Calculated properties

RhNi$_{2}$Al$_{3}$ (P-3m1) was studied in SevenNet-l3i5 (machine-learned potential), where its volume equals 12.7 Å³ per atom. ReSSe (P6$_{3}$mc) was studied in PBE+D3(BJ), where its volume equals 17.9 Å³ per atom. NiWO4 (P2/c) (no spin) was studied in vdW-DF, where its volume equals 11.0 Å³ per atom. In experiments on NiWO4 (P2/c), the volume is 10.65 Å³/atom (diffraction). Within PET-MAD-S 1.6 (machine-learned potential), Sc$_{2}$AlN$_{3}$ (I4/mmm) is found to have a volume of 10.4 Å³ per atom. Within DFT-r2SCAN, Cu3Au-type Nb$_{3}$Si is found to have a volume of 16.7 Å³ per atom. Experiment gives it a volume of 18.79 Å³/atom (diffraction). Within DFT-PBEsol, Fe$_{4}$Co$_{3}$Ni (Im-3m) is found to have a volume of 11.0 Å³ per atom. Within SevenNet-l3i5 (machine-learned potential), beta-lutetium pyrosilicate is found to have a volume of 12.7 Å³ per atom. In experiments on it, the volume is 12.51 Å³/atom (293 K, diffraction). MgZnO$_{2}$ (Cm) was studied in DFT-PBE, where its volume equals 12.3 Å³ per atom.